{"compound": "BeCdS2", "space_group": "I-42d, No. 122", "method": "DD-RSH-CAM with spin-orbit coupling", "calculated band gap [eV]": 4.1}
{"compound": "cadmium(II) selenide", "space_group": "P63mc, No. 186", "method": "HSE06", "calculated band gap [eV]": 1.5, "experiment": "CdSe (phase not stated): band gap = 1.8 eV (300 K, direct; wurtzite or zinc blende not distinguished)"}
{"compound": "magnesium chromate(VI)", "space_group": "Cmcm, No. 63", "method": "HSE06", "calculated band gap [eV]": 3.8}
{"compound": "scandium(III) phosphate", "space_group": "C2221, No. 20", "method": "HSE06", "calculated band gap [eV]": 6.7, "experiment": "ScPO4 (I41/amd): optical gap = 7.5 eV (powder, exciton peak in VUV luminescence excitation spectrum)"}
{"compound": "SrLiSb", "space_group": "Pnma, No. 62", "method": "DD-RSH-CAM with spin-orbit coupling", "calculated band gap [eV]": 1.1}
{"compound": "RbSnH", "space_group": "P21/m", "method": "HSE06", "calculated band gap [eV]": 1.0}
{"compound": "InMgLiO3", "space_group": "Imm2, No. 44", "method": "HSE06", "calculated band gap [eV]": 4.2}
{"compound": "orthorhombic lead bismuth niobate", "method": "DD-r2SCANH with spin-orbit coupling", "calculated band gap [eV]": 3.7, "experiment": "optical gap = 2.88 eV"}
{"compound": "Li2B3O4F3", "space_group": "P212121", "method": "HSE06", "calculated band gap [eV]": 8.6}
{"compound": "TiIn2F6", "space_group": "P-3m1, No. 164", "method": "HSE06+D3", "calculated band gap [eV]": 1.2}
{"compound": "Mg2Sn2As3P", "space_group": "C2", "method": "G0W0 with spin-orbit coupling", "calculated band gap [eV]": 1.6}
{"compound": "BeZn3S4", "space_group": "I-42m, No. 121", "method": "evGW0", "calculated band gap [eV]": 4.6}
{"compound": "VCaO2", "space_group": "I41/amd, No. 141", "method": "r²SCAN", "calculated band gap [eV]": 1.8}
{"compound": "bromellite (beryllium monoxide)", "method": "an optimally tuned hybrid", "calculated band gap [eV]": 11.4, "experiment": "band gap = 10.6 eV"}
{"compound": "CdAg2GeTe4", "space_group": "I-4, No. 82", "method": "QSGW", "calculated band gap [eV]": 1.2}
{"compound": "Sr3BO3P", "space_group": "P63/mmc, No. 194", "method": "DD-r2SCANH with spin-orbit coupling", "calculated band gap [eV]": 3.8}
{"compound": "calcium ferrite-type magnesium aluminium oxide", "method": "HSE06", "calculated band gap [eV]": 7.2}
{"compound": "cubic BAs", "space_group": "F-43m", "method": "B3LYP", "calculated band gap [eV]": 2.5, "experiment": "band gap = 1.81 eV (cubic)"}
{"compound": "CaCrO3", "space_group": "Pnma", "method": "r2SCAN+U", "calculated band gap [eV]": 0.5}
{"compound": "Zn2GaO2N", "space_group": "Cmc21", "method": "an optimally tuned hybrid with spin-orbit coupling", "calculated band gap [eV]": 3.1}
{"compound": "C15 Ni2Gd", "method": "r²SCAN", "calculated band gap [eV]": 0.0}
{"compound": "IrBiS", "space_group": "P213, No. 198", "method": "HSE06", "calculated band gap [eV]": 1.4}
{"compound": "Cd2HgS3", "space_group": "Cc, No. 9", "method": "DD-RSH-CAM with spin-orbit coupling", "calculated band gap [eV]": 1.9}
{"compound": "BaCr2O6", "space_group": "Cmcm", "method": "r2SCANh", "calculated band gap [eV]": 3.0}
{"compound": "CuYBaTe3", "space_group": "Cmcm, No. 63", "method": "HSE06", "calculated band gap [eV]": 1.2}
{"compound": "ordered MgTe0.8S0.2", "space_group": "I-4m2, No. 119", "method": "HSE06", "calculated band gap [eV]": 3.1}
{"compound": "AgBSe2", "space_group": "C2, No. 5", "method": "HSE06", "calculated band gap [eV]": 2.5}
{"compound": "Bi2CaSe4", "space_group": "R-3m, No. 166", "method": "an optimally tuned hybrid with spin-orbit coupling", "calculated band gap [eV]": 0.7}
{"compound": "HoO4N", "space_group": "Aem2, No. 39", "method": "HSE06", "remark": "4f levels left out", "calculated band gap [eV]": 4.5}
{"compound": "YLi4As2", "space_group": "R-3m, No. 166", "method": "r²SCAN", "calculated band gap [eV]": 0.0}
{"compound": "InSe", "space_group": "P63mc", "method": "HSE06", "calculated band gap [eV]": 1.2, "experiment": "InSe (phase not stated): band gap = 1.25 eV"}
{"compound": "MoTeSe", "space_group": "P-3m1, No. 164", "method": "rev-vdW-DF2", "calculated band gap [eV]": 0.4}